Calculated properties

formula & symmetry & system & functional & remark & result & experimental value \\
\hline
chromium silicon telluride & R-3 & free-standing 2D crystal, 1L nanosheet & r2SCAN+rVV10 & - & CBM depth below vacuum 4.42 eV & - \\
gallium antimonide(110) surface & - & film thickness 11.0 Å & PBE & - & CBM depth below vacuum 4.08 eV & electron affinity 4.06 eV (single crystal, (110) face, photoelectric threshold minus gap) \\
titanium orthosilicate(001) surface & P2/c & film thickness 8.9 Å & PBEsol & - & valence band maximum below the vacuum level 5.98 eV & - \\
HfSiSe & P4/nmm & - & r²SCAN & - & a-axis length 3.605 angstrom; lattice parameter c 8.332 angstrom; ρ_calc 8.759 g cm⁻³; average nearest-neighbor distance ⟨d_NN⟩ 2.679 angstrom; shortest interatomic contact 2.549 angstrom & a = 3.63, c = 8.32 Å, density 8.65 g/cm³ (tetragonal, X-ray density) \\
ordered In0.5Ga0.25Al0.25Sb & P-4m2 & neutral gallium-on-antimony antisite defect (GaSb) (next to 2 Ga and 2 In), 32-atom host supercell & PBE & - & avg. 1NN radial relaxation around the defect (+ outward, − inward) -0.142 angstrom; largest displacement magnitude among host-lattice atoms 0.196 angstrom & - \\
chalcopyrite zinc tin antimonide & - & - & AM05 & - & cell volume per atom 32.0 A^3/atom & - \\
AlB3N4 & P-4m2 & mercury atom occupying a boron lattice site (HgB) (site 2 of 2), dopant: Hg, 16.7% & PBE & doubtful: the moment doesn't fit the electron count, so bands are partly filled on this k-mesh & total magnetization of the cell 0.527 Bohr magnetons; largest single-site spin moment (m_max) 0.084 Bohr magnetons & - \\
PdPtTe2 & C2/m & (001) surface, 6.8 Å film & PBEsol & - & near-Fermi-level density of states (DOS, window half-width ≈ 0.2 eV) 0.539 states/eV per atom & - \\
carbon(110) surface & Fd-3m & 5.0 Å thick hydrogen-passivated film & HSE06@PBE & - & calculated lowest direct bandgap 3.180 eV & bulk C (diamond, Fd-3m): smallest direct gap 7.35 eV \\
hexagonal cadmium telluride(10-10) surface & - & film thickness 7.9 Å & PBEsol & - & CBM depth below vacuum 3.91 eV & CdTe (F-43m): electron affinity 4.28 eV (p-type) \\
ordered Cd0.5Zn0.5S0.5Se0.5(11-20) surface & P3m1 & film thickness 8.0 Å & PET-OMat-S (machine-learned potential) & - & surface energy σ 0.16 J m-2 & - \\
body-centered tetragonal indium & - & - & WC & - & cell volume per atom 25.6 A^3/atom & volume 26.02 Å³/atom (diffraction) \\
B2 IrAl & Pm-3m & (110) surface, 10.6 Å film & PBE & doubtful: it includes the strain energy of another functional's geometry & surface energy σ 1.95 J m-2 & - \\
Sc2InN3 & P-3m1 & neutral fluorine interstitial defect (F_{i}), vs. pure elements, 24 atoms/cell & PET-MAD-S 1.6 (machine-learned potential) & - & E_form 0.93 eV & - \\
RhCoAl2 & P4/mmm & - & WC & - & net magnetization 0.06 μB per atom & - \\
iridium dioxide & P4_2/mnm & neutral vacant oxygen site (VO), 24-atom host supercell & PBE & - & near-Fermi-level density of states (DOS, window half-width ≈ 0.4 eV) 0.502 states/eV per atom & - \\
IrPtSi2 & Pmc21 & (010) surface, 12.0 Å film & LDA & - & work function Φ 4.78 eV & - \\
Li2AuP & P6_3/mmc & - & r2SCAN+SOC & - & near-Fermi-level density of states (DOS, window half-width ≈ 0.2 eV) 0.077 states/eV per atom & - \\
FeNiB2 & Pmn2_1 & - & r²SCAN & doubtful & near-Fermi-level density of states (DOS, window half-width ≈ 0.2 eV) 0.268 states/eV per atom & - \\
ordered Ta0.5Nb0.5N(010) surface & Imm2 & film thickness 8.6 Å & PBEsol & - & work function Φ 4.79 eV & - \\
ferroelectric sodium nitrite & - & - & PBE+D3(BJ) & - & cell volume per atom 13.5 A^3/atom & volume 13.92 Å³/atom (diffraction) \\
rhombohedral germanium monoselenide & - & neutral germanium-on-selenium antisite defect (GeSe), Ge-rich environment, 32 atoms per supercell & PBE & doubtful: it includes the strain energy of another functional's geometry & E_form 1.35 eV & - \\
Hf2ZrS4Te2 & C2/m & - & HSE06@PBE & - & calculated electronic band gap 1.13 eV & - \\
ordered W0.5Mo0.5S0.25Se1.75 & P3m1 & neutral tungsten-on-molybdenum antisite defect (WMo) (site 2 of 2), vs. pure elements, 36 atoms/cell & PET-OMat-S+D3(BJ) (machine-learned potential) & - & E_form 0.39 eV & - \\